Simulation summary

We ran PBE on Ni5Zn2Al3 [P4/mmm] and found that its volume is 12 A^3/atom.
When CuGaSb₂Se₅ [P3m1] is calculated with optB88-vdW, the volume is 24 A^3/atom.
When CuAgCl2 [P4/mmm] is calculated with PBE, the volume is 20 A^3/atom.
When ordered CdSe₀.₅Te₀.₅ [R3m] ((0001)-plane biaxial strain: -1.5%) is calculated with PET-OMat-S+D3(BJ) (machine-learned potential), the volume is 31 A^3/atom.
When Al3Ni2 [R-3m] is calculated with EAM (force field) (remark: doubtful: it relaxed to a cell whose proportions differ from the given one's by over 8%), the volume is 14 A^3/atom.
In experiments on unstrained WO3 (P21/c), the volume is 13.22 Å³/atom (diffraction). We ran PBEsol on tungsten(VI) oxide [Pm3̄m] (uniaxial strain ε = +1.6% along [001]) and found that its volume is 14 A^3/atom.
We ran r2SCAN+rVV10 on B2 LiMg and found that its volume is 20 A^3/atom.
We ran PBE on Hf₂MoN₄Nb [P3m1] and found that its volume is 11 A^3/atom.
When AlInO₃ [R3m] (uniaxial strain ε = -0.8% along [0001]) is calculated with SevenNet-l3i5+D3(BJ) (machine-learned potential), the volume is 11 A^3/atom.
When VMoC2 [P4/mmm] (+2.25% biaxial strain in the (110) plane) is calculated with PET-OMAD-S (machine-learned potential), the volume is 10 A^3/atom.
In experiments on CoFe (Pm-3m), the volume is 11.66 Å³/atom (diffraction). We ran MACE-MPA-0 (machine-learned potential) on CoFe [Pmm2] and found that its volume is 12 A^3/atom.
Experiment gives BaS (Fm-3m) a volume of 32.58 Å³/atom (diffraction). When rock salt barium sulfide [Fm3̄m] is calculated with LDA, the volume is 31 A^3/atom.